Crystal, Space group, Case, measured, Functional, Remark, Result
F₆HgPb, R3̄, -, -, HSE06, -, calculated minimum direct band gap 3.11 eV
LiNaNb₂O₆, Pc, -, -, r2SCAN, -, magnetization M 0.0 μ_B/atom
K2SO4, Pnma, -, "highest zone-centre phonon = 1146 cm⁻¹ (powder, Raman)", r2SCAN, without LO-TO splitting, highest-frequency Γ mode without LO–TO splitting 1164 cm^-1
CaCu₄Zn, P6̄m2, -, -, r2SCAN, -, magnetization M 0.0 μ_B/atom
NaCa2As3, Cmcm, -, -, r2SCAN+rVV10, -, magnetization M 0.0 μ_B/atom
Br₃Sb, P31c, -, -, r2SCAN+D3, -, magnetization M 0.0 μ_B/atom
CaFeO₂, P4̄2₁m, -, -, HSE06, -, calculated electronic band gap 2.8 eV
LiMo₃O₁₂V, R3, -, -, r2SCAN+rVV10, -, formation enthalpy -2.2 eV atom⁻¹
diopside (CaMgSi2O6), C2/c, -, "volume = 10.93 Å³/atom (10 K, diffraction)", r2SCAN, -, volume 11 Å3/atom
Ag₃ClSe₃Te, R3m, -, -, r2SCAN+rVV10, -, "electron effective mass for density of states calculations 0.85 m_e; minimum directional electron effective mass 0.39 m_e; maximum directional electron effective mass 1.05 m_e; energy of the next band above the CBM at the same k-point, relative to the CBM 0.75 eV; valence-band DOS effective mass 0.72 m_e; smallest principal effective mass of holes 0.77 m_e"
NiAs-type FeN, -, -, -, r2SCAN, -, "RMS Fermi velocity vF,rms 2.68 10⁵ m/s; majority-minus-minority spin difference in the squared Drude plasma frequency Δ(ω_p²) 0.0 eV²"
PRuY, P4/nmm, "wavelength: 450, thickness: 10", -, "PBEsol, for the best-conducting or the mean polarisation", -, ħω_p of the lowest plasmon (most conductive polarisation or polarisation average) 17.98 eV